First-principles data

r²SCAN predicts that ordered Hf₀.₅Zr₀.₅Pd₂ in Cmmm has a calculated density of 11.32 g/cc, a ⟨dNN⟩ of 2.800 Å, a mean bond length at the Hf site for 10-fold coordination of 2.828 Å and a mean bond length at the Zr site for 10-fold coordination of 2.830 Å.
r²SCAN predicts that Ga₂AlPAs₂ in I4̄m2 (at a pressure of 1 GPa) (remark: without LO-TO splitting) has an ω_max(Γ) of 401 cm^-1.
EAM (force field) predicts that intermetallic NiPt₅Fe₂ in I4/mmm (-2.4% biaxial strain parallel to (001)) has a lowest q = 0 optical phonon frequency ν_opt (minus sign if imaginary) of 53.09 cm^-1.
r²SCAN gives WIn₂SbO₈ in Cmmm a N(E) within ~0.4 eV of EF of 0.120 states/eV per atom.
MACE-MPA-0 (machine-learned potential) gives intermetallic Sc₄ZrHg in P4/mmm a V/N of 23.8 Å3/atom.
HSE12s gives MgIn3Sc4Ni2 in Amm2 a N(E) within ~0.4 eV of EF of 0.523 states/eV per atom and a formation energy referenced to the I4/mmm phases of Mg₂Sc₂Ni and In₂Sc₂Ni of -48.21 meV atom⁻¹.
r2SCAN+rVV10 gives HRhS₂ in Pmn2₁ a conduction-band effective mass of 0.34 m0.
GW (G0W0 from PBEsol) gives Al₅C₃N in P6₃mc (-3% biaxial strain parallel to (101̄0)) a computed band gap of 1.22 eV. Experiment gives unstrained Al5C3N (alloy, P63/mmc) a band gap of 2.2 eV.
r2SCAN+D3(BJ)-ATM predicts that Ba₄SbCl₅ in Immm has a static relative permittivity of 8.8.
optPBE-vdW predicts that Ba3SnO in Imma has a V/N of 33.0 Å3/atom. When Ba3SnO (Pm-3m) is measured, the volume is 32.34 Å³/atom (diffraction).
GGA-PBEsol predicts that Ga2Al4N5P in P3m1 (+0.75% biaxial strain in the (11-20) plane) has a lowest q = 0 optical phonon frequency ν_opt (minus sign if imaginary) of 69.15 cm^-1.
GGA-PBEsol gives zirconium tungsten nitride (ZrWN₂) in P6̄m2 an E_f of -0.90 eV/atom.
HSE gives intermetallic Sc₃Ag₂Zn in P4/mmm a bulk elastic modulus of 82 GPa.
vdW-DF predicts that Mg2SiTe4 in I-42m has a Hill-averaged shear modulus GH of 11.00 GPa, a Hill-averaged Young's modulus of 28.66 GPa, a single-crystal elastic constant C11 of 37.87 GPa, a single-crystal elastic constant C12 of 12.34 GPa, a single-crystal elastic constant C13 of 21.63 GPa and a single-crystal elastic constant C33 of 30.57 GPa.
r2SCAN+D3(BJ) predicts that AgCuHgSnS4 in I-4 (+1% biaxial strain in the (100) plane) (remark: doubtful: so small a gap may close between the k-points) has a computed band gap of 0.02 eV.
r²SCAN predicts that intermetallic La₃NiAg₂ in P4/mmm (in the unit cell of Y₃NiAg₂) has a N(E) within ~0.2 eV of EF of 0.958 states/eV per atom.
GGA-PBEsol predicts that CaHf2Pt3 in P4/mmm (remark: without LO-TO splitting) has an ω_max(Γ) of 191 cm^-1.
GGA-PBEsol gives lithium hexafluorobismuthate in P312 a single-crystal elastic constant C33 of 55.93 GPa, a single-crystal elastic constant C44 of 14.30 GPa, a VRH Poisson's ratio of 0.236, a polycrystalline longitudinal elastic wave velocity vl of 2.901 km s⁻¹, a speed of sound (shear waves, polycrystal) of 1.706 km s⁻¹ and a Debye temperature from elastic wave velocities of 237.3 K.
rVV10 gives PdAgC₄N₄ in Cmcm (remark: without LO-TO splitting) an ω_max(Γ) of 2189 cm^-1.
GGA-PBEsol gives intermetallic TaNbAgNi in P4mm a c-axis resistivity–mean free path product of 17.21 10⁻¹⁶ Ω m².
r²SCAN gives calcium tin selenide (CaSnSe₂) in P4/mmm an E_f of -1.37 eV/atom.
WC predicts that lanthanum trialuminide in Pmmn has a computed band gap of 0.00 eV.
MEAM (force field) gives AlN in F-43m (+1.5% biaxial strain in the (001) plane) a V/N of 10.5 Å3/atom. Measurements on unstrained AlN (P63mc) find a volume of 10.43 Å³/atom (diffraction).
r²SCAN predicts that chalcopyrite CuInS2 in I-42d (+3% biaxial strain in the (001) plane) has a lowest q = 0 optical phonon frequency ν_opt (minus sign if imaginary) of 71.13 cm^-1, an average κL at 300 K of 6.928 W/m-K, a lattice contribution to the thermal conductivity normal to the c axis at 300 K of 6.949 W/m-K, a lattice thermal conductivity in the c direction at 300 K of 6.886 W/m-K and an orientation-averaged phonon thermal conductivity at 300 K for isotopically pure material of 6.949 W/m-K. As measured, unstrained CuInS2 (chalcopyrite, I-42d) has a thermal conductivity of 0.037 W/(cm K).